First-principles data

Task: estimate the r2SCAN+rVV10 result for a (010) slab of Zr₄BN₃ in Cmcm, No. 63.
Answer: E_surf 1.75 J/m^2

Task: estimate the the study of doping limits (r2SCAN, against HSE06's band edges) result for In₃ScS₆ in I4₁/amd, No. 141.
Answer: VBM-referenced Fermi energy at the hole-doping limit 0.94 eV, upper limit of the Fermi level under n-type doping, measured down from the CBM -0.34 eV and lower of the n-type and p-type doping limits -0.34 eV

Task: estimate the r2SCAN result for Mg₂TeO₅ in C2/c, No. 15.
Answer: separation between the STH level and the top of the valence band 2.09 eV and STH binding energy 0.807 eV

Task: estimate the r2SCAN+U result for Mo₃Al₂O₁₂ in Pbcn, No. 60.
Answer: density ρ 3.42 g/cm³ and E_compound − E_competing phases -25 meV atom⁻¹

Q: What does r2SCAN give for Zr6C5O in C2/m?
A: The net spin moment is 0.00 μ_B/atom.

Task: estimate the r2SCAN result for a (100) slab of Ta₂ZnN₄ in Fd3̄m, No. 227.
Answer: ionisation energy 5.00 eV

Q: What does r2SCAN+rVV10 give for W₃Ba₅Li₂O₁₅ in P6₃mc, No. 186?
A: The net spin moment is 0.00 μ_B/atom.

Q: What does r2SCAN give for NbTiSbO₆ in P1̄, No. 2?
A: The density ρ is 5.37 g/cm³, the E_compound − E_competing phases is 7 meV atom⁻¹ and the cohesive energy is 6.05 eV atom⁻¹.

Task: estimate the r2SCAN+D4 result for 2H-MoS2 in P63/mmc.
Answer: mean atomic volume 18.2 Å³ per atom
As measured, MoS2 (P63/mmc) has a volume of 17.73 Å³/atom (diffraction).

Task: estimate the r2SCAN result for NbTaMgBa₃O₉ in P3m1, No. 156.
Answer: bulk modulus 144 GPa

Task: estimate the r2SCAN result for NiHf₂As in P2₁/m, No. 11.
Answer: bulk modulus 162 GPa

Task: estimate the r2SCAN result for Ag₄Mg₇Ca₃ in C2/m, No. 12.
Answer: mean atomic volume 23.7 Å³ per atom